Simulation summary

tetragonal BFN (P4/mmm, tetragonal), under 7.5 GPa pressure; r²SCAN+rVV10; magnetic moment 0.48 μ_B/atom
trigonal Si₄C₃Ge (P3m1, trigonal); rev-vdW-DF2; density of states within about 0.2 eV of the Fermi energy 0.222 states/eV per atom
monoclinic Al₆Cu₆Eu (C2/m, monoclinic); PBE+U; magnetic moment 0.00 μ_B/atom
rhombohedral ZrAl₂SrO₆ (R32, rhombohedral); DFT-PBE; m_e* 1.69 mₑ
Bi2MoO6 (Cmce), at 12 GPa; MACE-MPA-0 (machine-learned potential); volume per atom 12.7 Å³/atom; vs expt.: Bi2MoO6 (Pca21) at ambient pressure: volume 13.64 Å³/atom (diffraction)
monoclinic SnHfO₄ (P2₁/c, monoclinic), under uniaxial strain of +3% in the [001] direction, other dimensions fixed; DFT-PBEsol; static ε_r 20.0
anti-Ruddlesden–Popper Ba₄As₂O (I4/mmm, tetragonal); DFT-PBEsol; density ρ 5.221 g/cc; mean nearest-neighbour distance 2.889 angstrom; unit cell dimension a 5.152 angstrom; lattice constant c 17.13 angstrom; average distance from the As site to its 9 nearest neighbors 3.549 angstrom; vs expt.: a = 5.125 Å
trigonal ordered Si₀.₅Ge₀.₅ (P3m1, trigonal); DFT-PBEsol; unit cell dimension a 3.932 angstrom; lattice constant c 9.617 angstrom; density ρ 3.897 g/cc; mean nearest-neighbour distance 2.390 angstrom; shortest Si nearest-neighbour distance 2.354 angstrom; longest center-to-vertex distance in the Si coordination polyhedron 2.407 angstrom
rhombohedral octalithium plumbate (R3̄, rhombohedral), +0.8% uniaxial deformation along [0001]; DFT-PBEsol; E_strained − E_unstrained 0.172 meV atom⁻¹; uniaxial tensile stress (negative in compression) 1.119 GPa
stannite HgCu₂SiTe₄; DFT-PBEsol; second-order elastic constant C44 31.80 GPa; VRH Poisson's ratio 0.322; polycrystalline longitudinal elastic wave velocity v_l 3.633 km/s; transverse elastic wave velocity in the polycrystal 1.862 km/s; Debye temperature (elastic) 206.2 K
SnSi4Ge5 (Cm), -2% uniaxial strain along [001]; DFT (LDA); calculated E_g 0.31 eV
GaN (P63/mmc); DFT (LDA); m_e* 0.18 mₑ; vs expt.: GaN (phase not stated): electron mass 0.2 m_e (isotropic, conduction band minimum)